Computed values

When Na3AlF6 (P21/c) is measured, the volume is 11.72 Å³/atom (diffraction). Na3AlF6 in I4/mmm was studied in GGA-PBEsol, where its atomic volume equals 14.5 A^3/atom.
UBi2O6 in P-3m1 (+0.5% biaxial strain in the (0001) plane) was studied in DSH, where its calculated minimum vertical band gap equals 3.745 eV.